First-principles data

Fe6PtAu (P4/mmm) by EAM (force field) → lowest ω_opt(Γ) (< 0 if imaginary) 84.10 1/cm
orthorhombic GeMoO5 (Pmn2_1, orthorhombic), +3% axial strain in the [010] direction by DFT (PBEsol) → unit-cell parameter a 3.693 angstrom, unit-cell edge length b 3.796 angstrom, unit-cell parameter c 12.47 angstrom, density ρ 4.722 g/cc, mean nearest-neighbour distance 1.836 angstrom, minimum distance from Ge to its nearest neighbors 1.868 angstrom
monoclinic hafnium oxide by DFT (PBEsol) → density ρ 10.33 g/cc, mean nearest-neighbour distance 2.062 angstrom, unit-cell parameter a 5.075 angstrom, unit-cell edge length b 5.154 angstrom, unit-cell parameter c 5.249 angstrom, β (conventional cell) 99.57 degrees [observed: density 10.108 g/cm³ (monoclinic, baddeleyite type, 298 K, X-ray density), a = 5.116, b = 5.172, c = 5.295 Å (on the paper's own axes)]
Hf3TiO8 (C222) by DFT (r2SCAN) → V/N 13.2 Å^3/atom
trigonal Ga3InSSe3 (P3m1, trigonal), +1% axial strain in the [0001] direction by DFT-LDA → electron band mass 0.11 m₀
Si2GeSn (P3m1), -4.5% biaxial strain in the (0001) plane by GFN1-xTB (tight binding) → E(ε) − E(0) 28.76 meV/atom, average in-plane stress (σxx + σyy)/2 (tensile > 0) -4.205 GPa
CuPt-ordered AlAs2Ga (R3m, rhombohedral) by HSE06@PBE → calculated Eg^dir 1.559 eV
fluorite-type lanthanum dihydride, I4/mmm starting geometry by TPSS → calculated band gap 0.00 eV [observed: band gap 0 eV (metallic, no gap)]